Calculated properties

[HSE06 hybrid DFT] monoclinic CsNaZnS2 (C2/c), ε_[100] = -3%, uniaxial: computed direct band gap = 3.532 eV, hole eff. mass (directional harmonic avg.) = 0.865 m₀, strain-induced change in total energy = 1.318 meV atom⁻¹, uniaxial normal stress (compression negative) = -0.477 GPa
[HSE06 hybrid DFT] Cd2GeSiN4 (I-42m), -1.5% biaxial strain in the (001) plane: computed direct band gap = 1.976 eV
[AM05] tetragonal ordered Si0.5Ge0.5 (I-4): computed direct band gap = 1.222 eV
[DD-RSH-CAM] tetragonal MgPbMo2O8 (I-4): computed direct band gap = 4.551 eV
[HSEsol] monoclinic Ga2Al2PSb3 (C2), constrained to the Ga2Al2AsSb3 lattice: computed direct band gap = 1.290 eV
[HSE06 hybrid DFT] orthorhombic Pb4SnSe2Te3 (Imm2), biaxially strained by +4.5% in the (010) plane, cell otherwise fixed: computed direct band gap = 1.023 eV, strain-induced change in total energy = 27.32 meV atom⁻¹, half-trace of the in-plane stress tensor (compression negative) = 2.670 GPa
[optB88-vdW] monoclinic LuBi3Mo4N12 (C2): computed direct band gap = 1.217 eV
[HSE06 hybrid DFT] trigonal Be3Zn3Se4Te2 (P3m1): computed direct band gap = 2.006 eV
[HSE06+D3] rhombohedral CIN (R3m), external pressure of 1 GPa: computed direct band gap = 5.736 eV, hole eff. mass (directional harmonic avg.) = 2.020 m₀
[HSE06 hybrid DFT] chalcopyrite AgGaTe2, +0.5% isotropic strain within the (001) plane: computed direct band gap = 1.175 eV, hole eff. mass (directional harmonic avg.) = 0.210 m₀, strain-induced change in total energy = 0.218 meV atom⁻¹, half-trace of the in-plane stress tensor (compression negative) = 0.245 GPa [observed: unstrained AgGaTe2 (chalcopyrite, I-42d): band gap = 1.32 eV (298 K, direct)]
[rev-vdW-DF2] monoclinic C3ClN (P21/m), external pressure of 3 GPa: computed direct band gap = 3.194 eV
[DD-r²SCANH] YbVO4 (I41/amd) (remark: 4f levels left out): computed direct band gap = 5.410 eV [observed: optical gap = 3.79 eV (at an unstated temperature, by optical absorption, on a single crystal)]
[HSE06 hybrid DFT] ZnGa2SnO6 (R3): computed direct band gap = 3.804 eV
[HSE06 hybrid DFT] Ba2CdPBi (Cmc21): computed direct band gap = 0.902 eV, median optical transition energy E_med = 3.414 eV
[MGGAC] tetragonal Rb2GeClBr5 (I4mm), +0.8% isotropic strain within the (001) plane: computed direct band gap = 1.989 eV
[evGW@r²SCAN] BaCu2TiS4 (I222), at 1.5 GPa: computed direct band gap = 2.148 eV
[HSEsol] tetragonal ordered Si0.125Ge0.875 (P-4m2): computed direct band gap = 1.077 eV
[DD-r²SCANH] monoclinic RbCN (Cc), at 0.5 GPa: computed direct band gap = 9.889 eV
[HSE06+D3(BJ)] triclinic C16H14IN3S2 (P1): computed direct band gap = 3.804 eV
[HSE12s] trigonal Li2SnF6 (P-31m): computed direct band gap = 8.430 eV
[MVS] cubic Rb3ScF6 (Fm-3m): computed direct band gap = 7.500 eV
[TASK] tetragonal BeZnTe2 (P-4m2), biaxially strained by +1.5% in the (001) plane, cell otherwise fixed: computed direct band gap = 3.215 eV
[HSE06 hybrid DFT] trigonal CdZn5S5Se (P3m1): computed direct band gap = 2.582 eV, hole eff. mass (directional harmonic avg.) = 0.460 m₀
[HSE06 hybrid DFT] Cu3AgZn2Si2Se8 (C2): computed direct band gap = 1.521 eV